First-principles data

Task: estimate the r2SCAN result for Nb<sub>5</sub>As<sub>4</sub> (I4/m, no. 87).
Answer: heat of formation -0.71 eV per atom

In experiments on NdFeO3 (Pnma), the formation enthalpy is -1360 kJ/mol (compiled experimental thermochemistry).
Q: What does r²SCAN+U give for NdFeO<sub>3</sub> (Pnma, no. 62)?
A: The heat of formation is -2.81 eV per atom.

Task: estimate the r²SCAN+U result for Fe<sub>2</sub>GaO<sub>2</sub>(BO<sub>3</sub>) (Pbam, no. 55).
Answer: heat of formation -2.04 eV per atom

Q: What does r²SCAN+U give for La<sub>2</sub>NiCoO<sub>6</sub> (P2<sub>1</sub>/c, no. 14)?
A: The heat of formation is -2.53 eV per atom.

Task: estimate the r2SCAN result for Hg<sub>2</sub>Cd<sub>3</sub>SeS<sub>4</sub> (I-4m2, no. 119).
Answer: heat of formation -0.57 eV per atom

Q: What does r2SCAN give for Ag<sub>2</sub>Au<sub>3</sub> (P4/m, no. 83)?
A: The heat of formation is -0.07 eV per atom.

Task: estimate the r2SCAN result for BaAl<sub>2</sub>Sb<sub>2</sub>O<sub>7</sub> (R32, no. 155).
Answer: heat of formation -2.55 eV per atom

Q: What does r2SCAN give for Sr6Nb7O21 (R-3)?
A: The heat of formation is -3.12 eV per atom.